Simulation summary

## NiPtZr2 (Amm2, no. 38), (001) plane strained biaxially by +1.5%
DFT-PBEsol results
computed band gap: 0.00 eV

## ordered In0.25Ga0.5Al0.25Sb (R3m, no. 160), uniaxial [0001] strain of -3%
SevenNet-0 (machine-learned potential) results
energy relative to the unstrained cell: 3.948 meV/atom
uniaxial stress, positive in tension: -1.272 GPa

## Ta4CN (P312, no. 149), (11-20) plane strained biaxially by +1.6%
DFT-PBEsol results
lattice constant a: 5.362 Å
lattice constant c: 9.982 Å
density: 15.26 g/cm³
mean distance to the nearest neighbour: 2.153 Å
shortest distance from Ta to its first shell of neighbours: 2.147 Å
longest distance from Ta to its first shell of neighbours: 2.189 Å

## ordered AlAs0.25Sb0.75 (R3m, no. 160)
DFT-PBEsol results
remark: doubtful
lattice constant c: 83.81 Å

## B2NP (C2/m)
HSE06@PBE results
computed band gap: 0.84 eV

## wurtzite AlN (P63mc)
DFT (LDA) results
lowest optical phonon at the zone centre (negative if imaginary): 238.9 cm⁻¹

## ordered CdTe0.5Se0.5 (Cm, no. 8)
DFT-PBEsol results
computed smallest direct gap: 0.333 eV

## Ni2PtCoSi4 (P21/m, no. 11), (001) plane strained biaxially by +1.6%
DFT-PBE results
lattice constant a: 5.325 Å
lattice constant b: 3.435 Å
lattice constant c: 11.49 Å
density: 7.641 g/cm³
mean distance to the nearest neighbour: 2.324 Å
shortest distance from Co to its first shell of neighbours: 2.309 Å

## RbNa2S3 (Amm2, no. 38)
HSE06@PBE results
computed smallest direct gap: 2.643 eV

## Cd4KP3 (R-3m, no. 166), (0001) plane strained biaxially by -3%
PET-OMAD-S (machine-learned potential) results
lowest optical phonon at the zone centre (negative if imaginary): 42.15 cm⁻¹

## YSeH (P-6m2, no. 187), (0001) plane strained biaxially by +1.5%
mBJ+SOC results
mean electron effective mass: 0.32 m_e

## KO (P-62m, no. 189)
DFT (r2SCAN) results
remark: doubtful
hole mass (harmonic mean over directions): 6.127 m_e

## VTeF2 (P4/mmm, no. 123)
DFT-PBEsol results
remark: not the ground state
volume: 19.1 Å³/atom

## Hf2Ti3N5 (R-3m), +1% uniaxial strain along [0001]
DFT-PBEsol results
lattice constant a: 3.067 Å
lattice constant c: 37.61 Å
density: 9.279 g/cm³
mean distance to the nearest neighbour: 2.156 Å
shortest distance from Ti to its first shell of neighbours: 2.123 Å
longest distance from Ti to its first shell of neighbours: 2.166 Å

## ordered HfSn0.5Ge0.5O4 (Immm, no. 71), at p = 5 GPa
DFT-PBEsol results
longest distance from Sn to its first shell of neighbours: 2.090 Å
change in volume: -2.235 %

## ZnTe
PBE+D3(BJ) results
remark: without LO-TO splitting
highest zone-center phonon frequency: 184 cm-1
observed: highest zone-centre phonon = 177 cm⁻¹ (zinc blende, single crystal, 300 K, off-resonance Raman)

## ordered In0.75Ga0.25Se0.75S0.25 (P3m1, no. 156), (0001) plane strained biaxially by -3%
PBE+D3 results
hole mass (harmonic mean over directions): 0.279 m_e

## Ta2ZrC2Si (P-3m1, no. 164)
MACE-MPA-0 (machine-learned potential) results
shear modulus (Hill average): 76.68 GPa
Young's modulus (Hill average): 203.9 GPa
elastic constant C11: 338.7 GPa
elastic constant C12: 133.2 GPa
elastic constant C13: 147.0 GPa
elastic constant C33: 268.2 GPa

## high-temperature clinopyroxene CrLiSi2O6
PBE+U results
volume: 10.7 Å³/atom
observed: volume = 10.15 Å³/atom (335 K, diffraction)

## ZrSiO4 (R-3m, no. 166), at p = 6 GPa
DFT-PBE results
change in volume: -5.768 %

## Na3SbO4 (P-43n, no. 218)
r2SCAN+rVV10 results
mean electron effective mass: 0.42 m_e

## CdSnO2 (P4/nmm, no. 129), fixed SnGeO2 cell
rev-vdW-DF2 results
mean distance to the nearest neighbour: 2.165 Å
mean distance from the Cd site to its 4 nearest neighbours: 2.247 Å

## ordered Ga1.5Al0.5O3 (Cm, no. 8), (001) plane strained biaxially by -1.5%
DFT (LDA) results
mean electron effective mass: 0.28 m_e

## ordered Ge0.5Si0.5O2 (Cmmm, no. 65)
hybrid DFT (HSE06) results
computed band gap: 5.46 eV

## NiTaSi2 (I4/mmm, no. 139)
DFT (r2SCAN) results
density of states within about 0.2 eV of the Fermi level: 0.693 states/eV per atom
mean Fermi velocity: 3.261 10⁵ m/s

## CdZn2SeTe2 (Cm), +2.4% biaxial strain in the (010) plane
DFT (r2SCAN) results
computed band gap: 0.93 eV

## LiSbS2 (C2/c, no. 15), uniaxial [010] strain of -0.8%
DFT-PBEsol results
remark: doubtful
mean distance to the nearest neighbour: 2.620 Å
shortest distance from Sb to its first shell of neighbours: 2.604 Å
longest distance from Sb to its first shell of neighbours: 2.756 Å

## NaI (Fm-3m, no. 225)
GLLB-SC results
hole mass (harmonic mean over directions): 0.896 m_e

## NaAgO (I4/mmm), -2% uniaxial strain along [001]
HSE06@PBE results
computed smallest direct gap: 2.519 eV

## Al2CuNi (Cm, no. 8), fixed AgCuAl2 cell
RPBE results
density of states within about 0.2 eV of the Fermi level: 0.335 states/eV per atom
mean Fermi velocity: 6.621 10⁵ m/s

## Li3Fe4SnO8 (P-1)
PBE+U results
lattice constant a: 6.028 Å
lattice constant b: 6.031 Å
lattice constant c: 6.107 Å

## zinc blende TaC
PET-MAD-S 1.6 (machine-learned potential) results
remark: without LO-TO splitting
highest zone-center phonon frequency: 639 cm-1